Computed values

tetragonal ZnCr2O4 in I41/amd, #141 by TASK -> maximum local spin moment 2.841 Bohr magnetons
monoclinic KV4O8 in Cm, #8 by PBE+U -> maximum local spin moment 1.840 Bohr magnetons
KVW2O8 in Imma by PBE+U -> maximum local spin moment 1.850 Bohr magnetons
FeNi2F9 in P-3m1 by r2SCAN -> maximum local spin moment 4.120 Bohr magnetons
orthorhombic NaAgCr2F8 in Immm, #71 by PBE -> maximum local spin moment 2.768 Bohr magnetons
FeSbO4 in Cmmm, +2.4% uniaxial strain along [010] by LDA+U -> maximum local spin moment 3.858 Bohr magnetons
hexagonal Sc9V4Fe in P63/mmc, #194 by PBE -> maximum local spin moment 0.600 Bohr magnetons
triclinic Sr4Ir3CrO12 in P-1, #2 by PBE+U -> maximum local spin moment 2.850 Bohr magnetons
orthorhombic GdTlO2 in Pnma, #62 by PBE+U -> maximum local spin moment 6.840 Bohr magnetons
tetragonal Ti3VO8 in P-4m2, #115 by r2SCAN -> maximum local spin moment 1.050 Bohr magnetons
hexagonal Ba3Ir2CrO9 in P63/mmc, #194 by PBE+U -> maximum local spin moment 2.790 Bohr magnetons
2H-BaMnO3 in P63/mmc by WC (remark: not the ground state) -> maximum local spin moment 2.629 Bohr magnetons; vs experiment: ordered moment = 1.31 μB (for Mn, 1.7 K, neutron powder diffraction)
orthorhombic SrInVO4 in Pnma, #62 by PBE+U -> maximum local spin moment 1.910 Bohr magnetons
W4Ni2C in Fd-3m by PBE -> maximum local spin moment 0.000 Bohr magnetons
MnFeSSe, two-dimensional structure, +1.2% uniaxial strain in its plane, at right angles to a shortest lattice vector by HSEsol (remark: doubtful) -> maximum local spin moment 3.883 Bohr magnetons
tetragonal La2MnTiO6 in P4/mmm, #123 by PBEsol (remark: doubtful) -> maximum local spin moment 2.720 Bohr magnetons